Within r2SCAN meta-GGA, SrMgNiH₄ in P2₁3 is found to have a shear modulus of 32.8 GPa, a Young's modulus of 81.3 GPa, a Poisson ratio of 0.24, a density of 3.57 g/cm³, a hydrostatic bulk modulus of 52.1 GPa and a universal anisotropy index of 0.05. Sn-119 Moessbauer spectrometry of Y₃Ir₂PdSn₃ in P6̄2m was studied in r2SCAN meta-GGA, where its isomer shift against CaSnO3 or SnO2 (Sn) equals 1.69 mm/s, its quadrupole splitting (Sn) equals 0.92 mm/s, its field gradient Vzz (Sn) equals -11.1 ×10²¹ V/m² and its field gradient's asymmetry (Sn) equals 0.11. Within r2SCAN meta-GGA, Ta₅W₁₁ in Pm is found to have a states at the Fermi level per eV per atom of its element (Ta 5d) of 0.31 and a states at the Fermi level per eV per atom of its element (W 5d) of 0.27. Within r2SCAN+rVV10, Zr4Te5Se in C2/m is found to have an interband ε2 (3 eV) of 7.8 and an interband ε2 (5 eV) of 8.3. YbNiGa in Pnma was studied in r2SCAN meta-GGA, where its colour CIELAB (L*) equals 80, its colour CIELAB (a*) equals 0.00, its colour CIELAB (b*) equals 1 and its colour CIELAB (C*) equals 1. BaMg₂Pt in Cmcm was studied in r2SCAN meta-GGA, where its bulk modulus equals 38 GPa. CuMn₂SnCl₈ in P2/m was studied in HSE06 hybrid DFT, where its computed band gap equals 0.73 eV. SrIrPdGaSn in P4/nmm was studied in r2SCAN meta-GGA, where its field gradient Vzz (Sn) equals -1.39 ×10²¹ V/m² and its field gradient's asymmetry (Sn) equals 0.00. Within r2SCAN meta-GGA, NbRh₂Pd in P4/mmm is found to have a shear modulus of 122 GPa, a Young's modulus of 315 GPa, a Poisson ratio of 0.29, a density of 11.4 g/cm³, a hydrostatic bulk modulus of 254 GPa and a universal anisotropy index of 0.33. PuSnBr₆ in C2/m was studied in r2SCAN+rVV10, where its electron mass within layers equals 8.5 m_e, its electron density of states mass equals 7.4 m_e, its effective density of conduction states at 300 K equals 5.1e+20 per cm³, its distance to the next conduction band of its spin equals 0.10 eV, its hole mass equals 3.0 m_e and its hole mass within layers equals 2.4 m_e. C20H14F2 in P21/c was studied in r2SCAN+rVV10, where its electrons per atom (filled shells, C 2p) equals 2.8, its band centre from the valence band top (filled shells, C 2p) equals -5.29 eV, its electrons per atom (filled shells, H 1s) equals 0.7, its band centre from the valence band top (filled shells, H 1s) equals -5.93 eV, its electrons per atom (filled shells, F 2p) equals 5.3 and its band centre from the valence band top (filled shells, F 2p) equals -6.69 eV. Within r2SCAN meta-GGA, NbGa₂Al in I4/mmm is found to have a permittivity at 633 nm (ε1) of 17 and a permittivity at 633 nm (ε2) of 21. Within r2SCAN meta-GGA, Ta₂CoRhSn₂ in Pm is found to have an energy above hull of 14 meV/atom, a cohesive energy of 5.81 eV/atom, a density of 11.46 g/cm³ and a formation energy with spin-orbit coupling of -0.370 eV/atom. BiScIrO6 in P-31c was studied in r2SCAN meta-GGA, where its energy above hull equals 39 meV/atom, its cohesive energy equals 5.12 eV/atom, its density equals 7.64 g/cm³ and its formation energy with spin-orbit coupling equals -1.682 eV/atom. Sc₄N in C2/c was studied in r2SCAN meta-GGA, where its nearest neighbours (Sc–N) equals 2.19 Å. Pb₃Zn₃(TeO₆)(PO₄)₂ in P321 was studied in r2SCAN meta-GGA, where its field gradient Vzz (Pb) equals -31.0 ×10²¹ V/m², its field gradient's asymmetry (Pb) equals 0.45, its field gradient Vzz (Zn) equals -5.39 ×10²¹ V/m², its field gradient's asymmetry (Zn) equals 0.61, its quadrupole coupling size (Zn) equals 15.9 MHz and its highest NQR line (Zn) equals 4.49 MHz. Ca2GeSe4 in P21 was studied in r2SCAN+rVV10 shifted to the HSE06 gap, where its refractive index at 589 nm (at 4° from c) equals 2.63, its refractive index at 589 nm (along b) equals 2.65 and its refractive index at 589 nm (nearly perpendicular to the bc plane) equals 2.69. Within r2SCAN meta-GGA, Eu2SiO4 in P21/c is found to have a computed band gap of 0.56 eV. When it is measured, the band gap is 2.5 eV (295 K, optical absorption edge). Within r2SCAN meta-GGA, Zr₃FeIr₂Ga₂Al in Cm is found to have a sizes of spin moments (with spin-orbit coupling, Fe) of 2.23 μB and a net spin moment (with spin-orbit coupling) of 1.96 μB per formula unit. Mg₅Pt₄In in P4/mmm was studied in r2SCAN meta-GGA, where its nearest neighbours (Mg–Pt) equals 2.70 Å and its nearest neighbours (In–In) equals 3.02 Å. ordered Cd₀.₅Zn₀.₅O in Pc was studied in r2SCAN meta-GGA, where its electron density of states mass equals 0.15 m_e, its effective density of conduction states at 300 K equals 1.5e+18 per cm³, its distance to the next conduction band equals 4.51 eV, its hole mass equals 1.5 m_e, its hole density of states mass equals 4.6 m_e and its effective density of valence states at 300 K equals 2.5e+20 per cm³. Hf2Zr2Al3 in P6/mmm was studied in r2SCAN meta-GGA, where its volume equals 19.3 Å³ per atom. BaTa2O6 in C2/m was studied in r2SCAN + SOC, where its valence spin splitting equals 0.00 meV, its valence spin splitting coefficient α equals 0.00 eV Å, its conduction spin splitting equals 0.00 meV and its conduction spin splitting coefficient α equals 0.00 eV Å. TlAlBr₄ in P2/c was studied in HSE06 hybrid DFT, where its computed least direct gap equals 4.96 eV, its computed band gap with spin-orbit coupling equals 4.62 eV and its computed least direct gap with spin-orbit coupling equals 4.62 eV. Within r2SCAN meta-GGA, Ti₉O₂N₄ in P3̄c1 is found to have an interband ε2 (3 eV) of 16 and an interband ε2 (5 eV) of 7.0. Sr₂NiRh₃ in R3̄m was studied in r2SCAN meta-GGA, where its formation energy equals -0.22 eV per atom. KYTiO4 in Pbcm was studied in r2SCAN meta-GGA, where its distance to the next valence band equals 0.00 eV. C3H4N2OS in P21/c was studied in r2SCAN+rVV10, where its electron effective mass equals 2.60 electron masses. Ca₂Fe₂Si₂N in C2/m was studied in r2SCAN meta-GGA, where its bulk modulus equals 87 GPa. Within r2SCAN meta-GGA, TaRhP in P6̄2m is found to have a states at the Fermi level per eV per atom of its element (Ta 5d) of 0.70, a states at the Fermi level per eV per atom of its element (Rh 4d) of 0.25 and a states at the Fermi level per eV per atom of its element (P 3p) of 0.056. CaAl4O7 in Pmn21 was studied in r2SCAN meta-GGA, where its electrons per atom (filled shells, Al 3p) equals 0.7, its band centre from the valence band top (filled shells, Al 3p) equals -3.04 eV, its electrons per atom (filled shells, O 2p) equals 5.2 and its band centre from the valence band top (filled shells, O 2p) equals -2.07 eV. Within r2SCAN+rVV10, C₆H₈Cl₂N₄S₂ in P2₁/c is found to have a nearest neighbours (H–N) of 1.02 Å, a nearest neighbours (C–H) of 1.08 Å, a nearest neighbours (C–N) of 1.31 Å, a nearest neighbours (C–C) of 1.36 Å, a nearest neighbours (C–S) of 1.73 Å and a nearest neighbours (H–Cl) of 2.09 Å.